| Crystal | Symmetry | System | Theory | Remark | Result | experiment |
|---|---|---|---|---|---|---|
| WO3 | Pbcn | - | HSE06 | - | longest distance from W to its first shell of neighbours 2.134 Å | - |
| Si2HCl5 | P21/c | at 1 GPa | rVV10 | without LO-TO splitting | highest zone-center phonon frequency 2225 cm-1 | - |
| Fe6GaGe | P-6m2 | -3% biaxial strain in the (0001) plane | r2SCAN | - | net magnetic moment 1.8 μB/atom | - |
| Ru5Ir | Cmmm | - | PBEsol | - | density 14.32 g/cm³; mean distance to the nearest neighbour 2.662 Å; lattice constant a 3.780 Å; lattice constant b 11.33 Å; lattice constant c 3.778 Å; mean distance from the Ru site to its 8 nearest neighbours 2.667 Å | - |
| NaLiBeGeSe4 | I-4 | -1% uniaxial strain along [001] | r2SCAN | - | volume 23 Å³/atom | - |
| Al8P2As4BiSb | I-42m | on the lattice of Ga8P2As4BiSb | HSE06 | - | computed smallest direct gap 1.469 eV | - |
| NaNbWO6 | P-42_1m | +0.5% biaxial strain in the (001) plane | r2SCAN | - | hole mass (harmonic mean over directions) 3.639 m_e; energy relative to the unstrained cell 0.480 meV/atom; mean in-plane stress, positive in tension 1.484 GPa | - |
| Rh2NiCu5 | C2/m | - | r2SCAN | - | density of states within about 0.2 eV of the Fermi level 0.640 states/eV per atom; spin polarisation near the Fermi level -28.60 %; largest spin moment on one atom 0.529 μB | - |
| Ag2Te | Cmcm | - | HSE06 | doubtful: it relaxed to a cell whose proportions differ from the given one's by over 8% | volume 28 Å³/atom | Ag2Te (P21/c): volume 22.61 Å³/atom (diffraction) |
| Ti3Sn2S3Se7 | P3m1 | on the lattice of Hf3Sn2S3Se7 | LDA | doubtful: the gap is so narrow that the bands may be crossed or inverted | computed smallest direct gap 0.084 eV | - |
| BaSr2AlO4F | I4/mcm | - | DD-PBE0 | - | computed smallest direct gap 7.464 eV | - |
| MgCdZn2O4 | R3m | - | MACE-MPA-0 (machine-learned potential) | - | shear modulus (Hill average) 34.70 GPa; Young's modulus (Hill average) 93.92 GPa; elastic constant C11 161.7 GPa; elastic constant C12 76.16 GPa; elastic constant C13 71.46 GPa; elastic constant C33 201.5 GPa | - |
| RhBiSe | P2_13 | - | r2SCAN | - | volume 21 Å³/atom | - |
| Ti2PtS6 | C2/m | at 6 GPa | HSE06+D3(BJ) | - | volume 17 Å³/atom | - |
| Ca2MgRu2 | Immm | - | BEEF-vdW | - | formation energy 0.0 eV/atom | - |
| MgPb2 | Pnma | - | PET-OMat-S (machine-learned potential) | - | volume 29 Å³/atom | - |
| scandium dioxide | C2/m | -1.2% biaxial strain in the (001) plane | PBEsol | - | hole mass (harmonic mean over directions) 2.320 m_e; energy relative to the unstrained cell 2.975 meV/atom; mean in-plane stress, positive in tension -3.891 GPa | - |
| IrMn | P4/mmm | +1.5% biaxial strain in the (001) plane | LDA | - | net magnetic moment 0.0 μB/atom | - |
| LaBi2O4I | P4/mmm | - | WC | - | computed band gap 1.1 eV | - |
| Cs2NpI6 | Fm-3m | - | r2SCAN | doubtful | lowest optical phonon at the zone centre (negative if imaginary) -147.2 cm⁻¹ | - |
| Ca2ZrSnS6 | P21/c | +1.6% biaxial strain in the (001) plane, other dimensions held | PBEsol | - | computed smallest direct gap 0.573 eV | - |
| MoPtGa | Cmmm | -1% uniaxial strain along [100] | HSE06 | doubtful: it relaxed to a cell whose proportions differ from the given one's by over 8% | computed band gap 0.0 eV | - |
| tetragonal bismuth oxybromide | P4/nmm | -4.5% biaxial strain in the (001) plane | LDA | - | mean electron effective mass 0.34 m_e | - |
| TiRh5Ni2 | I4/mmm | - | PBEsol | - | formation energy -0.3 eV/atom | - |
| Ir2InB | Cmcm | +1% uniaxial strain along [010] | PBEsol | - | volume 14 Å³/atom | - |
| Sn3Cd2SeTe4 | R3m | on the lattice of Sn3Zn2SeTe4 | r2SCAN | - | density of states within about 0.2 eV of the Fermi level 0.082 states/eV per atom | - |
| Ca3FeNb2O9 | P-3m1 | - | AM05 | doubtful: it includes the strain energy of another functional's geometry | formation energy -2.6 eV/atom | - |
| Li2FeGaF7 | Imma | - | PBE+U | - | formation energy -2.9 eV/atom | - |
| anti-CdI2-type tantalum hemicarbide | - | -1.5% biaxial strain in the (11-20) plane | vdW-DF-C09 | doubtful | mean Fermi velocity 4.108 10⁵ m/s | - |
| Nb2GeSTe | P3m1 | - | RPA@r²SCAN | - | formation energy -0.5 eV/atom | - |
| NaGaTe2 | I4/mcm | - | PBEsol | - | volume 28 Å³/atom | - |
| Ti2MnPt2CuIn2 | P-4m2 | - | r2SCAN | doubtful | formation energy -0.5 eV/atom | - |